Simulation summary

Within PBEsol, Si2C3 (C2/m, no. 12) (uniaxial [100] strain of +2%) is found to have a calculated bandgap energy of 0.72 eV.
Cu2Rh5 (Immm, no. 71) was studied in HSEsol, where its calculated bandgap energy equals 0.00 eV.
Within LDA, MoNi7 (Fm-3m) is found to have a calculated bandgap energy of 0.00 eV.
Within HSE12s, C10H24Cu2N4O8 (P-1, no. 2) (under an applied pressure of 2 GPa) (remark: not the ground state) is found to have a calculated bandgap energy of 4.44 eV.
SnSc2MgO (P4/mmm, no. 123) was studied in HSE06, where its calculated bandgap energy equals 0.00 eV.
Within r2SCAN+D4, CdSb2 (P-3m1) is found to have a calculated bandgap energy of 0.00 eV.
post-perovskite MgGeO3 was studied in HSE06, where its calculated bandgap energy equals 4.71 eV. In the lab, MgGeO3 (Pbca) shows an optical gap of 5.68 eV (polycrystal, 295 K, diffuse reflectance).
MnHf2 (I4/mmm, no. 139) (with the lattice vectors of Ta2Mn) was studied in HSEsol+SOC, where its calculated bandgap energy equals 0.00 eV.
Within r2SCAN+D3(BJ), C2ZnN2Te2 (C2/m, no. 12) (under an applied pressure of 0.5 GPa) is found to have a calculated bandgap energy of 0.81 eV.
Within DD-RSH-CAM, SiO2 (Cc) (+1.5% shear strain between [010] and [001]) is found to have a calculated bandgap energy of 10.88 eV. When unstrained SiO2 (quartz, P3121) is measured, the band gap is 9.0 eV (approximate).
Within HISS, GaCoSc2 (P4/mmm, no. 123) is found to have a calculated bandgap energy of 0.00 eV.
Within HSE06, GaNa3I4 (I4/mmm, no. 139) (under uniaxial strain of +3% in the [110] direction, other dimensions fixed) is found to have a calculated bandgap energy of 2.84 eV.
TiLi2Ag2S4 (Aem2, no. 39) was studied in PBEsol, where its calculated bandgap energy equals 1.48 eV.
Ru6TiSi5 (Cmmm, no. 65) (uniaxial [010] strain of +1%) was studied in WC, where its calculated bandgap energy equals 0.00 eV.
Ga2CdZn3N2O4 (P1, no. 1) (uniaxial [100] strain of +1.5%) was studied in vdW-DF2, where its calculated bandgap energy equals 0.90 eV.
Within HSE06, Ag3Mn3VS8 (R-3m) (on the lattice of Ag3Mn3VSe8) is found to have a calculated bandgap energy of 0.00 eV.